Simulation summary

| Compound | Symmetry | System | Functional | Result | experimental value |
|---|---|---|---|---|---|
| CaRbSbBr6 | #163 | - | DFT-PBEsol | harmonic average of the effective mass of holes over crystal directions 8.543 m_0; energy per atom referenced to the P312 atomic arrangement -0.219 meV atom⁻¹ | - |
| Cu4W3NbTi4 | #2 | - | DFT-r2SCAN | density of states within about 0.4 eV of the Fermi energy 0.636 states/eV per atom; energy per atom referenced to the I4mm atomic arrangement 1.232 meV atom⁻¹ | - |
| Ca3SeO6 | #148 | - | SCAN+rVV10 | harmonic average of the effective mass of holes over crystal directions 2.295 m_0 | - |
| Pt3Fe8Co | #10 | - | PBEsol+DMFT | maximum PM-phase persistent d-shell moment 2.115 μ_B; largest unscreened (instantaneous) d-shell local moment 2.552 μ_B | - |
| rock-salt NbC | #225 | -1.6% (110) biaxial strain | MACE-MPA-0 (machine-learned potential) | V/N 11.2 Å3/atom | unstrained NbC (Fm-3m): volume = 11.16 Å³/atom (diffraction) |
| Ga2Ba3O6 | #139 | - | MGGAC | harmonic average of the effective mass of holes over crystal directions 1.212 m_0 | - |
| ordered Zr0.5Ti0.5Co | #225 | - | DFT-PBEsol | density of states within about 0.4 eV of the Fermi energy 1.174 states/eV per atom; electron spin polarization in an energy window around EF 2.84 %; largest on-site spin moment 0.584 μ_B | - |
| InAuPd | #107 | under uniaxial strain of -2.25% in the [001] direction | DFT-r2SCAN | cell length a 3.510 Å; c-axis lattice parameter 8.633 Å; mass per unit volume 13.06 g/cm3; mean nearest-neighbour distance 2.840 Å; minimum distance from Au to its nearest neighbors 2.842 Å; maximum distance from Au to its first-shell neighbors 2.887 Å | - |
| TiGeO4 | #82 | - | DFT-HSE06 | computed E_gap 6.18 eV | - |
| BaAs2O6 | #15 | under uniaxial strain of -0.75% in the [001] direction | DFT-HSE06 | V/N 14.3 Å3/atom | - |
| AlInO3 | #161 | (10-10) in-plane biaxial strain of -3%, no out-of-plane cell relaxation | DFT-PBEsol | lowest optical phonon frequency at Γ (imaginary shown as negative) 143.7 cm-1; average electronic part of the relative permittivity 4.215; polarization-averaged long-wavelength refractive index 2.053 | - |
| Ta2MoGe2Si4 | C2 | at 6 GPa | DFT-PBEsol | density of states within about 0.2 eV of the Fermi energy 0.322 states/eV per atom | - |
| ZnTa2C | #166 | - | PET-OMAD-S (machine-learned potential) | heat of formation -0.44 eV per atom | - |
| Al5Ir3Pt2 | #123 | - | MACE-MPA-0 (machine-learned potential) | V/N 14.1 Å3/atom | - |
| CsCl-type LaIn | #221 | using the MgLa cell parameters | DFT-r2SCAN | density of states within about 0.2 eV of the Fermi energy 0.468 states/eV per atom; average vF 4.177 10⁵ m/s; VRH shear modulus G 21.51 GPa; polycrystalline Young's modulus (Hill) 56.24 GPa; C11 60.69 GPa; C12 42.63 GPa | - |
| SnTi2N | #194 | +2% (0001) biaxial strain | PET-MAD-S 1.6 (machine-learned potential) | V/N 14.8 Å3/atom | - |